TiTbSi in P4/nmm was studied in DFT-r2SCAN (remark: 4f moments left out), where its largest local moment equals 0.69 μ_B, its magnetisation μ0M equals 0.04 T, its Fermi-level spin polarization magnitude equals 19 % and its energy of the lowest non-ferromagnetic order relative to the ferromagnetic state equals -5 meV per magnetic atom. In experiments on TiTbSi (P4/nmm), the ordered moment is 8.5 μB (for Tb, give or take 0.3, at 2 K, by neutron diffraction, on a powder).
CdIn4P4Se in I-4 was studied in G0W0 from HSE06 with spin-orbit coupling, where its E_inv (G0W0, negative for inverted bands) equals 1.44 eV and its G₀W₀ margin of the topological class equals 1.44 eV.
CaAlSiH in P3m1 was studied in DFT-r2SCAN, where its net magnetic moment μ equals 0.0 μB/atom.
Ta2NiMg2O8 in C2/c was studied in r2SCAN+U, where its ρ_calc equals 6.96 g/cm^3 and its E_hull (compound itself excluded from the hull) equals 28 meV/atom.
Within AMSET without the carriers' screening of phonons (r2SCAN's bands fitted to HSE06's, with spin-orbit coupling), LaYO4 in Cm is found to have a POP share of the total electron scattering rate at 900 K (pure crystal) of 99 %, a thermoelectric power factor (PF) anisotropy ratio, best/worst axis, with electron doping optimised for the best axis (AMSET, T = 900 K) of 4.3, a (S²σ)_max along the best-performing axis (n-type, T = 900 K, AMSET) of 5.4 μW/(cm K²), a σ (AMSET, ne = 10¹⁹ cm⁻³, T = 900 K) of 2 S/cm and a μe (n = 10¹⁹ cm⁻³, 900 K, AMSET) of 1 cm2/V·s.
P4S3 in Pnma was studied in r2SCAN+D4, where its ρ_calc equals 2.10 g/cm^3 and its E_hull (compound itself excluded from the hull) equals 7 meV/atom. Measurements on P4S3 (phase not stated) find a density of 2.03 g/cm³ (290 K, orthorhombic).
The (110) surface plane of HfRb4S4 in I-42m was studied in r2SCAN+rVV10, where its specific surface energy equals 0.2 J m-2.
Within r2SCAN+rVV10, CuInSiTe4 in I-4 is found to have an atomic volume of 31 Å3/atom.
Within strained cells' stresses (r2SCAN+rVV10), Pd3Nb2Se8 in Pbam is found to have an AMSET input longitudinal modulus of 62 GPa.
AgLaTe2 in P3m1 was studied in DFT-HSE06, where its κL along the highest-κL direction (BTE, HSE06, 300 K) equals 1.58 W/mK.
Within DFT-r2SCAN, BaO3 in Aea2 is found to have a formation energy of -1.5 eV atom⁻¹.
Within r2SCAN, with independent particles, Ca3Ag2Ga9 in Immm is found to have an extinction coefficient k of the film at 193 nm of 1.99, a n_film(193 nm) of 0.89 and a thickness needed to block 193 nm light to OD 3 of 57 nm.
The (105) surface plane of Sc3PS2 in Immm was studied in DFT-r2SCAN, where its specific surface energy equals 0.8 J m-2.
Within r2SCANh, Ag2CdSiS4 in I-42m is found to have a formation energy of -0.6 eV atom⁻¹.
Within r2SCANh, Hf4Ca3SrO12 in Pm (remark: without LO-TO splitting) is found to have a highest Γ-point phonon frequency of 808 1/cm.
Within AMSET without the carriers' screening of phonons (r2SCAN's bands fitted to HSE06's, with spin-orbit coupling), CuBaCl3 in P21/c is found to have a POP share of the total electron scattering rate at 900 K (pure crystal) of 99 %, a thermoelectric power factor (PF) anisotropy ratio, best/worst axis, with electron doping optimised for the best axis (AMSET, T = 900 K) of 1.8, a (S²σ)_max along the best-performing axis (n-type, T = 900 K, AMSET) of 0.6 μW/(cm K²), a σ (AMSET, ne = 10¹⁹ cm⁻³, T = 900 K) of 2 S/cm and a μe (n = 10¹⁹ cm⁻³, 900 K, AMSET) of 1 cm2/V·s.